compound	space group	case	theory	remark	result	expt.
BaSe2Te	Cc	-	GGA-PBEsol	-	volume 35.1 Å³/atom	-
Ti3AlC	Pm-3m	-	PET-OMAD-S (machine-learned potential)	-	bulk modulus 149 GPa	bulk modulus 140.4 GPa (powder)
B2 Ga3 N1 P4	R3m	-	HSE03	-	theoretical band gap 0.22 eV	-
Ag1 Pt3	Cmmm	-	BEEF-vdW	-	volume 16.3 Å³/atom	Ag1 Pt3 (Pm-3m): volume 14.83 Å³/atom (diffraction)
Cd1 Mg1 S2	P1	-	r2SCAN+D3(BJ)	-	mean electronic relative permittivity 4.764; long-wavelength refractive index (mean over directions) 2.183	-
Sn3P4	P-43m	-	HSEsol	-	theoretical smallest direct gap 1.488 eV	-
Rb2PbCl6	P-3m1	-	r2SCAN+rVV10	-	volume 28.7 Å³/atom	Rb2PbCl6 (Fm-3m): volume 29.63 Å³/atom (diffraction)
Ti6IrBi	Pm-3	+0.5% biaxial strain in the (001) plane	GGA-PBEsol	-	density of states within about 0.2 eV of the Fermi level 1.097 states/eV per atom; energy relative to the unstrained cell 0.676 meV/atom; mean in-plane stress, positive in tension 1.256 GPa	-
WCu4	I4/m	-	r²SCAN	-	density 11.73 g/cm³; mean distance to the nearest neighbour 2.496 Å; lattice constant a 5.647 Å; lattice constant c 3.887 Å; mean distance from the Cu site to its 12 nearest neighbours 2.600 Å	-
F1 I5 P3 Rh3	P31m	-	PET-MAD-S 1.6+D3(BJ) (machine-learned potential)	-	shear modulus (Hill average) 15.69 GPa; Young's modulus (Hill average) 41.39 GPa; elastic constant C11 97.57 GPa; elastic constant C12 43.81 GPa; elastic constant C13 12.33 GPa; elastic constant C33 47.21 GPa	-
Cu1 Pt1 Sn8	C222	-	optPBE-vdW	-	density of states within about 0.2 eV of the Fermi level 0.450 states/eV per atom	-
Al5 P2 Sb3	I4̄m2	-	GGA-PBEsol	-	lowest optical phonon at the zone centre (negative if imaginary) 52.44 cm⁻¹	-
Xe (xenon)	P6₃/mmc	1.5 GPa	vdW-DF3-opt1	-	theoretical smallest direct gap 6.176 eV	Xe (solid, Fm-3m) at ambient pressure: band gap 9.3 eV (55 K)
FeSi₂ (iron disilicide)	P4₂/mnm	-	RPA@r2SCAN	-	energy of formation -0.02 eV/atom	FeSi2 (Cmce): formation enthalpy -81.2 kJ/mol (298 K)
HfAuCd2	F-43m	-	vdW-DF3-opt2	-	volume 19.3 Å³/atom	-
Hg4 S1 Se3	P4̄m2	-	PET-MAD-S 1.6 (machine-learned potential)	-	elastic constant C44 20.13 GPa; Poisson's ratio (Hill average) 0.380; longitudinal speed of sound in a polycrystal 2.889 km/s; transverse speed of sound in a polycrystal 1.270 km/s; elastic Debye temperature 139.2 K	-
Rb₂TeO₃ (rubidium tellurite)	P321	ε_biax = +0.75% in the (0001) plane	r2SCAN-L	-	volume 22.9 Å³/atom	unstrained Rb2TeO3 (C2/m): volume 22.73 Å³/atom (diffraction)
Cd4 Hg1 Se2 Te3	Imm2	-	HSE	-	lowest optical phonon at the zone centre (negative if imaginary) 23.94 cm⁻¹	-
BCT-zinc oxide	-	-	HSE	-	theoretical band gap 2.50 eV	ZnO (phase not stated): band gap 3.37 eV (direct, bulk, approximate)
Cs3 K1 Li2 P2	Pm	-	AM05	-	theoretical band gap 1.00 eV	-
Al1 Ca1 Ga1 Zn2	F222	-	optPBE-vdW	-	volume 19.6 Å³/atom	-
Mn2 Se4 Sn1	P2/m	-	GGA-PBEsol	doubtful: it relaxed to a cell whose proportions differ from the given one's by over 8%	bulk modulus 49 GPa	-
Al1 As1 In4 P4	Imm2	-	HSE	-	theoretical band gap 1.54 eV	-
H1 I2 Tl1	C2/c	-	r2SCAN+rVV10	-	density 5.228 g/cm³; mean distance to the nearest neighbour 2.197 Å; lattice constant a 10.70 Å; lattice constant b 5.876 Å; lattice constant c 10.25 Å; β of the conventional cell 115.0 °	-